DFT results

Within r²SCAN, tetragonal Ag$_4$Sn (space group I4/m, tetragonal) is found to have an interband ε2 (3 eV) of 6.9 and an interband ε2 (5 eV) of 3.6.
TiAsSe4 (space group C2/m) was studied in r2SCAN+rVV10, where its formation energy equals -0.6 eV/atom.
C11H9FN2O3 (space group P-1) was studied in r2SCAN+rVV10 shifted to the HSE06 gap, where its refractive index at 589 nm (at 44° from c) equals 1.51, its refractive index at 589 nm (at 28° from b) equals 1.84 and its refractive index at 589 nm (at 48° from c) equals 1.98.
Pd5In2 (space group Pnma) was studied in r²SCAN, where its states at the Fermi level equals 0.25 per eV per atom.
Within r²SCAN, Bi2InO5 (space group Pnma) is found to have an electrons per atom (filled shells, In 5p) of 0.7, a band centre from the Fermi level (filled shells, In 5p) of -4.03 eV, an electrons per atom (filled shells, O 2p) of 4.9 and a band centre from the Fermi level (filled shells, O 2p) of -3.18 eV.
monoclinic Al(HPO$_4$)(H$_2$PO$_4$)·H$_2$O (space group P2$_1$/c, monoclinic) was studied in r2SCAN+rVV10, where its elastic constant (C46) equals 6.2 GPa.
Within r²SCAN, SrLaSn2 (space group P4/mmm) is found to have a states at the Fermi level per eV per atom of its element (Sr 4d) of 0.27, a states at the Fermi level per eV per atom of its element (La 5d) of 0.66, a states at the Fermi level per eV per atom of its element (La 4f) of 0.12, a states at the Fermi level per eV per atom of its element (Sn 5s) of 0.040 and a states at the Fermi level per eV per atom of its element (Sn 5p) of 0.46.
monoclinic Rb$_3$Sr$_2$NpSe$_6$ (space group C2/m, monoclinic) was studied in HSE, where its calculated least direct gap equals 1.34 eV.
Within r2SCAN with spin–orbit coupling, monoclinic TaON (space group C2/m, monoclinic) is found to have a valence spin splitting of 0.00 meV, a valence spin splitting coefficient α of 0.00 eV Å, a conduction spin splitting of 0.00 meV and a conduction spin splitting coefficient α of 0.00 eV Å.
monoclinic Ra$_2$Y(BO$_3$)$_2$Cl (space group P2$_1$/m, monoclinic) was studied in r²SCAN, where its nearest neighbours (B–O) equals 1.36 Å, its nearest neighbours (Y–O) equals 2.26 Å, its nearest neighbours (Ra–O) equals 2.72 Å and its nearest neighbours (Ra–Cl) equals 3.22 Å.
trigonal Li$_6$Ce$_2$UN$_6$ (space group P$\bar{3}$1m, trigonal) was studied in r²SCAN, where its states at Fermi level with spin-orbit coupling equals 0.49 per eV per atom.
Within HSE, Cu2MnBr4 (space group I-42m) is found to have a sizes of the largest moments within atomic spheres (Mn) of 4.43 μB.
Within r2SCAN+rVV10, monoclinic C$_4$H$_{20}$N$_4$O$_6$P$_2$Zn (space group P2$_1$/c, monoclinic) is found to have an elastic constant (C46) of 0.4 GPa.
Within r²SCAN, Mo6Ni3IrN2 (space group P21) is found to have a plasma frequency of 1.72 eV, a rms Fermi velocity of 1.48 ×10⁵ m/s, a resistivity times mean free path of 26.4 ×10⁻¹⁶ Ω m², a lowest plasma frequency of 1.62 eV, a highest plasma frequency of 1.84 eV and a resistivity times mean free path along best axis of 23.6 ×10⁻¹⁶ Ω m².
Within r²SCAN, hexagonal Ce$_4$CuOS$_6$ (space group P6$_3$mc, hexagonal) is found to have a calculated band gap of 0.0 eV.
trigonal Mg$_2$MnF$_6$ (space group P$\bar{3}$1m, trigonal) was studied in r2SCAN+U, where its bulk modulus equals 95 GPa.
Within r2SCAN+rVV10 shifted to the HSE06 gap, KPt2Se3 (space group R-3m) is found to have a refractive index at long wavelengths of 3.03, an electronic permittivity of 9.16, a refractive index at 589 nm of 3.91, a birefringence at long wavelengths of 0.659, a birefringence at 589 nm of 1.762 and an onset of direct absorption at 1 per μm of 1.61 eV.
Within r²SCAN, monoclinic CsPrSiO$_4$ (space group P2$_1$/m, monoclinic) is found to have a distance to the next valence band of 0.00 eV.
tetragonal Zr$_5$MoRh$_4$ (space group P4/mmm, tetragonal) was studied in r²SCAN, where its plasma frequency equals 4.40 eV, its rms Fermi velocity equals 4.37 ×10⁵ m/s, its resistivity times mean free path equals 11.9 ×10⁻¹⁶ Ω m², its lowest plasma frequency equals 2.94 eV, its highest plasma frequency equals 4.97 eV and its resistivity times mean free path along best axis equals 9.23 ×10⁻¹⁶ Ω m².
Within r²SCAN, tetragonal LaAu$_2$InSn (space group P4/nmm, tetragonal) is found to have a states at the Fermi level of 0.36 per eV per atom.
Within r²SCAN, Ti5Ta2FeCo2 (space group P4/mbm) is found to have an electrons per atom (filled shells, Ti 3d) of 2.9, a band centre from the Fermi level (filled shells, Ti 3d) of -1.93 eV, an electrons per atom (filled shells, Ta 5d) of 4.1, a band centre from the Fermi level (filled shells, Ta 5d) of -1.83 eV, an electrons per atom (filled shells, Fe 3d) of 7.0 and a band centre from the Fermi level (filled shells, Fe 3d) of -1.93 eV.
Within r²SCAN, Sc4Rh2PtAu (space group R-3m) is found to have an elastic constant (C11) of 199 GPa, an elastic constant (C12) of 115 GPa, an elastic constant (C13) of 106 GPa, an elastic constant (C33) of 203 GPa, an elastic constant (C44) of 36.8 GPa and an elastic constant (C14) of -10.5 GPa.
Within r²SCAN, monoclinic TlAg$_2$CaF$_8$ (space group P2/m, monoclinic) is found to have a site moments (Ag) of 0.33 μB.
Within r2SCAN+U, orthorhombic RbFeF$_4$ (space group Pmmn, orthorhombic) is found to have a volume of 15 Å³/atom. Experiment gives RbFeF4 (Pbcm) a volume of 15.30 Å³/atom (diffraction).